1. LiBaAs (space group P-6m2), at 1.5 GPa: LDA (VWN) computed energy band gap 0.48 eV
2. SrMg2Si2 (space group P-3m1): DFT-PBEsol D_calc 2.520 g cm⁻³, average nearest-neighbor distance 2.797 Å, unit-cell parameter a 4.430 Å, cell length c 7.459 Å, avg. NN distance at the Mg site (4 neighbors) 2.706 Å
3. B2 NiAl (space group Pm-3m): DFT-PBE cell volume per atom 12.1 Å³/atom [lab value: volume = 11.96 Å³/atom (diffraction)]
4. ZrCoSb (space group F-43m), on the lattice of TiCoSb: revTPSS highest spin moment of any atom 0.000 μB
5. cubic cadmium telluride, -2% uniaxial strain along [111]: DFT-PBEsol computed energy band gap 0.58 eV [lab value: unstrained CdTe (F-43m): band gap = 1.47 eV (direct)]
6. rock-salt scandium monosulfide (space group Fm-3m), at 4 GPa: DFT (r2SCAN) λ 0.804, electron mean free path λ (300 K) 3.133 nm [lab value: ScS (rocksalt, Fm-3m) at ambient pressure: electron–phonon coupling constant = 0.61 (ceramic, by McMillan's formula, specific heat with McMillan formula)]
7. tetragonal TiGeSb (space group P4/nmm): rev-vdW-DF2 cell volume per atom 19.5 Å³/atom [lab value: volume = 18.76 Å³/atom (295 K, diffraction)]
8. tetragonal SrCaS2 (space group P4/mmm): PET-OMAD-S (machine-learned potential) cell volume per atom 24.6 Å³/atom
9. rock-salt rubidium chloride (space group Fm-3m): DFT-PBEsol B_0 17 GPa [lab value: bulk modulus = 15.6 GPa (rocksalt, 293 K)]
10. hexagonal WC (space group P-6m2), +1.5% biaxial strain in the (10-10) plane: CHGNet 0.3.0 (machine-learned potential) lowest zone-center optical phonon frequency (negative if imaginary) 314.7 cm-1
11. vacancy-ordered double perovskite rubidium hexachloroplatinate(IV): PET-MAD-S 1.6 (machine-learned potential) polycrystalline longitudinal sound velocity 2.490 km s⁻¹, transverse sound velocity v_t of the polycrystalline aggregate 1.423 km s⁻¹, θ_D from elastic constants 155.4 K
12. orthorhombic Mo3Al (space group Immm): DFT-PBE (remark: doubtful: it includes the strain energy of another functional's geometry) formation energy from the elements -0.10 eV/atom
13. 3R-calcium digermanide: DFT-PBEsol elastic tensor component C13 25.77 GPa, elastic tensor component C33 116.3 GPa, elastic tensor component C44 41.45 GPa, Poisson's ratio (Hill) 0.202, polycrystalline longitudinal sound velocity 5.009 km s⁻¹, transverse sound velocity v_t of the polycrystalline aggregate 3.061 km s⁻¹
14. WMo3 (space group P4/mmm), on the lattice of NbMo3: DFT-PBEsol density of electronic states g(E) within roughly 0.2 eV on either side of the Fermi level 0.579 states/eV per atom, average Fermi velocity 5.938 10⁵ m/s, direction-averaged Drude plasma frequency 8.002 eV, basal-plane Drude plasma energy ħω_p 7.999 eV, c-axis Drude plasma frequency 8.007 eV, direction-averaged ρλ 6.725 10⁻¹⁶ Ω m²
15. Sc2GaN3 (space group I4/mmm): DFT-PBEsol computed smallest direct gap 0.394 eV
16. trigonal ZrNbN (space group P3m1), on the lattice of ZrWN: DFT (r2SCAN) product of resistivity and electron mean free path in the ab plane 26.22 10⁻¹⁶ Ω m², out-of-plane (c-axis) ρλ product 20.58 10⁻¹⁶ Ω m²
17. gamma′-TaCo3, -1% uniaxial strain along [001]: DFT (r2SCAN) product of resistivity and electron mean free path in the ab plane 10.69 10⁻¹⁶ Ω m², out-of-plane (c-axis) ρλ product 10.96 10⁻¹⁶ Ω m², E(ε) − E(0) 1.126 meV atom⁻¹, uniaxial stress (tension positive) -3.042 GPa
18. wurtzite gallium(III) nitride (space group P6_3mc): PBEsol on HSE06 bands + spin-orbit coupling isotropically averaged electron mobility μ_e at 300 K 1617 cm2/V·s, electron mobility perpendicular to the c axis at 300 K 1675 cm2/V·s, c-axis electron mobility at 300 K 1500 cm2/V·s, μ_n (∥ stress, 300 K) 1500 cm2/V·s, average electron mobility perpendicular to the stress at 300 K 1675 cm2/V·s, hole mobility at 300 K averaged over x, y and z 59.77 cm2/V·s [lab value: electron mobility = 1000 cm²/(V s) (wurtzite), electron mobility = 900 cm²/(V s) (bulk), hole mobility = 30 cm²/(V s) (wurtzite)]
19. K2PdF4 (space group P4/mmm): DFT (r2SCAN) (remark: doubtful) electron effective mass 2.83 m₀
20. trigonal TiTa2C3 (space group P-3m1): DFT (r2SCAN) cell volume per atom 10.8 Å³/atom
21. rock-salt calcium sulphide (space group Fm-3m), -1.5% biaxial strain in the (001) plane: DFT-PBEsol B_0 68 GPa [lab value: unstrained CaS (Fm-3m): bulk modulus = 64 GPa]
22. cubic LiAg (space group Pm-3m), on the lattice of ScAg: DFT-PBEsol average nearest-neighbor distance 2.928 Å, avg. NN distance at the Li site (8 neighbors) 2.928 Å
23. hexagonal TiMoCu2 (space group P-6m2): DFT-PBEsol formation energy from the elements 0.22 eV/atom
24. antifluorite Li2S (space group Fm-3m): DFT (r2SCAN) electron effective mass 0.39 m₀